DFT results

Crystal	Space group	System	Method	Result	measured
RuCuAl4	I422	-	DFT (PBEsol)	density of electronic states g(E) within roughly 0.2 eV on either side of the Fermi level 0.509 states/eV per atom	-
CaCd2P2	P-3m1	-	DFT (PBE)	calculated minimum direct energy gap 0.821 eV	band gap = 1.58 eV (powder, photoluminescence)
HfZrGe2O8	P2	+0.5% biaxial strain in the (100) plane	DFT (PBE)	strain energy 0.376 meV per atom; mean in-plane stress (negative in compression) 0.919 GPa	-
HfMoTi2O8	Cmm2	-	DFT (PBE)	density of electronic states g(E) within roughly 0.4 eV on either side of the Fermi level 0.297 states/eV per atom; spin polarization near E_F 71.15 %; largest atomic spin magnetic moment 1.306 Bohr magnetons	-